First-principles data

We ran SevenNet-0 (machine-learned potential) on MgHg5S3Se3 in P3m1 and found that its heat of formation is -0.36 eV atom⁻¹.
We ran DFT (PBEsol) on HfZrO4 in P-4m2 (+3.6% uniaxial strain along [001]) and found that its mean ε_trans is -0.361 %.
As measured, GeSe (Pnma) has a volume of 22.91 Å³/atom (diffraction). We ran MACE-MPA-0 (machine-learned potential) on rock-salt germanium selenide in Fm-3m and found that its volume is 22.7 Å³/atom.
We ran DFT (r2SCAN) on Cd3Mg4O7 in Imm2 and found that its electron effective mass is 0.28 m₀.